First-principles data

* ZrS2 (R-3m), sheet, 3 layers: HSE06+D3 ionization potential 7.05 eV; vs measured: ZrS2 (P-3m1): ionisation energy 6.9 eV (single crystal, (001) face, photoemission threshold)
* MgAgInSe3 (Cm), (010) facet, d_slab = 4.2 Å: HSE12s ionization potential 6.39 eV
* ZnMoN2 (P6_3/mmc), (11-20) facet, d_slab = 4.3 Å: DFT-LDA ionization potential 4.62 eV
* HfNAt (Pmmn), sheet, 2-layer-thick film: rev-vdW-DF2 ionization potential 5.14 eV
* AsP, sheet: HSEsol ionization potential 6.31 eV
* CdZnO2 (Cmc2_1), (010) facet, d_slab = 19.0 Å: HSEsol (remark: doubtful: this k-mesh is coarse for a metal) ionization potential 6.14 eV
* germanium dioxide (Pnma), (001) facet, d_slab = 12.2 Å: EV93 ionization potential 6.69 eV
* ScBi4SbTe9 (Cm), sheet, 1 ML: DFT-LDA (remark: doubtful) ionization potential 5.47 eV
* Ba4Bi2O (I4mm), (100) surface, 5.2 Å film: DFT (PBEsol) ionization potential 2.29 eV
* HgZn2S2Te (Imm2), (100) surface, 8.0 Å film: SG4 ionization potential 5.38 eV
* RbAgF2 (R-3m), (10-10) surface, 7.1 Å film: DFT (PBEsol) ionization potential 5.10 eV
* Cs2CuMnCl6 (I4/mmm), (100) surface, 7.2 Å film: r2SCAN+rVV10 ionization potential 5.84 eV
* Pb2OF2 (P4_2/nmc), (100) facet, d_slab = 16.3 Å: DFT-LDA ionization potential 6.78 eV
* BiIn3S6 (P2_1/m), (010) facet, d_slab = 5.8 Å: DFT (PBEsol) ionization potential 5.52 eV
* Ca3TaN3 (Cmcm), (001) surface, 12.7 Å film: HISS ionization potential 3.36 eV
* Ca2CdBi2 (Cmc2_1), (100) facet, d_slab = 9.5 Å: vdW-DF2 ionization potential 4.23 eV
* Na5HCl4 (I4/mmm), (100) facet, d_slab = 3.9 Å: r2SCAN meta-GGA ionization potential 5.58 eV
* calcium nitride hydride (Fd-3m), (110) facet, d_slab = 8.8 Å: HSE06 hybrid DFT ionization potential 2.75 eV
* YHBrI (P6_3mc), sheet, 4-layer-thick film: HSE06+D3 (remark: doubtful) ionization potential 6.10 eV
* Ga4AlP3As2 (R3m), (11-20) facet, d_slab = 3.9 Å: r2SCAN+SOC ionization potential 5.77 eV
* MgZnTe2 (Pna2_1), (010) facet, d_slab = 17.7 Å: OFR2 ionization potential 5.55 eV
* AgSeO3 (P-1), sheet, 1 ML: DFT-LDA ionization potential 6.89 eV
* GaTaO4 (Pbcn), (010) surface, 5.8 Å film: r2SCAN+D3(BJ) ionization potential 7.85 eV
* GaAlAsSb (Pmm2), (100) facet, d_slab = 10.5 Å: HISS ionization potential 5.31 eV
* HfSi2C3 (Imm2), (100) facet, d_slab = 9.6 Å: HISS ionization potential 5.01 eV
* InSiTe3 (P-31m), sheet, 1 layer: HSE06+D3 ionization potential 5.68 eV
* InSe3 (P1), sheet, 2-layer-thick film: optB88-vdW (remark: doubtful) ionization potential 4.85 eV
* GaBN2 (P3m1), (11-20) surface, 8.6 Å film: AM05 ionization potential 5.09 eV
* In3Ga2As5 (C2), (100) facet, d_slab = 14.0 Å: DFT-LDA ionization potential 4.63 eV
* KNaC2 (Pnma), (010) facet, d_slab = 5.4 Å: r2SCAN meta-GGA ionization potential 4.29 eV
* rhodium(III) oxide(II), (100) facet, d_slab = 10.8 Å: r2SCAN+SOC ionization potential 4.71 eV
* PoHgSe2 (C2/m), sheet, 1 ML: rVV10 ionization potential 5.58 eV